Calculated properties

Compound & Space group & Method & Result & measured \\
\hline
PZT 50/50 (Pb2ZrTiO6) & No. 8 & r²SCAN & refractive indices for light polarised (at θ = 79° from z and φ = 180° from x) 2.321; refractive indices for light polarised (at θ = 11° from z and φ = 0° from x) 2.435; refractive indices for light polarised (along b) 2.458 & PbZr0.5Ti0.5O3 (alloy, P4mm): refractive index 2.54 (film, ellipsometry at 633 nm) \\
Mo3WSe8 & No. 187 & r²SCAN and r²SCAN+rVV10 & refractive indices for light polarised (across c) 3.946; refractive indices for light polarised (along c) 2.579 & - \\
MoCu3O3F3 & No. 146 & r²SCAN & refractive indices for light polarised (across c) 3.338; refractive indices for light polarised (along c) 2.388 & - \\
BeZnSe2 & No. 115 & r²SCAN & refractive indices for light polarised (across c) 2.437; refractive indices for light polarised (along c) 2.458 & - \\
Ga3Sr3SbSi2O14 & No. 150 & r²SCAN & refractive indices for light polarised (across c) 1.753; refractive indices for light polarised (along c) 1.777 & - \\
AlGaCu2S4 & No. 121 & r²SCAN & refractive indices for light polarised (across c) 2.534; refractive indices for light polarised (along c) 2.626 & - \\
SnZnBaF6 & No. 143 & r²SCAN & refractive indices for light polarised (across c) 1.701; refractive indices for light polarised (along c) 1.624 & - \\
Hg3K2Ge2S8 & No. 5 & r²SCAN and r²SCAN+rVV10 & refractive indices for light polarised (along b) 2.112; refractive indices for light polarised (at θ = 41° from z and φ = 180° from x) 2.254; refractive indices for light polarised (at θ = 49° from z and φ = 0° from x) 2.395 & - \\
silver aluminum selenide (AgAlSe2) & No. 115 & r²SCAN & refractive indices for light polarised (across c) 2.439; refractive indices for light polarised (along c) 2.549 & AgAlSe2 (chalcopyrite, I-42d): refractive index 2.47 \\
TiGa2MgO6 & No. 146 & r²SCAN & refractive indices for light polarised (across c) 2.117; refractive indices for light polarised (along c) 2.046 & - \\
CaNb4O11 & P6322 & r²SCAN & refractive indices for light polarised (across c) 2.324; refractive indices for light polarised (along c) 2.395 & - \\
cristobalite-like germanium diselenide & No. 122 & r²SCAN and r²SCAN+rVV10 & refractive indices for light polarised (across c) 2.605; refractive indices for light polarised (along c) 2.686 & GeSe2 (phase not stated): refractive index 2.83 (at 589 nm, middle principal value) \\